First-principles data

[r²SCAN+rVV10] F3 In1 Nb1 (space group Pm-3m, No. 221) (remark: doubtful: it includes the strain energy of another functional's geometry): formation energy from the elements = -1.88 eV/atom
[DFT (r2SCAN)] Ba1 Pb1 Y1 (space group I4/mmm, No. 139): formation energy from the elements = -0.69 eV/atom
[DFT (r2SCAN)] As1 Cu1 S1 (space group Pbcn, No. 60): formation energy from the elements = -0.25 eV/atom; vs experimental value: As1 Cu1 S1 (Pnma): formation enthalpy = -64.11 kJ/mol (298 K, EMF with Cu+ solid electrolyte)
[DFT (PBEsol)] C6 Nb3 Si2 W1 (space group P3m1, No. 156): formation energy from the elements = 0.20 eV/atom
[hybrid DFT (HSE06)] Cr1 Pd12 Zn3 (space group P4/mmm, No. 123) (remark: doubtful: it includes the strain energy of another functional's geometry): formation energy from the elements = -0.36 eV/atom
[mBEEF] Mo1 Si4 Zr5 (space group P4/m, No. 83) (remark: doubtful: it includes the strain energy of another functional's geometry): formation energy from the elements = -0.82 eV/atom
[BEEF-vdW] Fe4 Ni2 Pt3 (space group C2/m, No. 12) (remark: doubtful: it includes the strain energy of another functional's geometry): formation energy from the elements = -0.13 eV/atom
[PET-OMat-S (machine-learned potential)] Br2 Cl4 Cs1 Os1 Rb1 (space group I-4m2, No. 119): formation energy from the elements = -1.28 eV/atom
[DFT (PBEsol)] Ga1 Ge1 Mn6 (space group P4/mmm, No. 123) (remark: not the ground state): formation energy from the elements = -0.03 eV/atom
[DFT (PBEsol)] La3PbN2 (space group I4/mmm): formation energy from the elements = -1.13 eV/atom
[DFT (PBEsol)] Mo5 Ti3 (space group Cmmm, No. 65): formation energy from the elements = -0.09 eV/atom
[DFT (PBEsol)] Be4 Bi3 Cs1 (space group P4/mmm, No. 123): formation energy from the elements = 0.26 eV/atom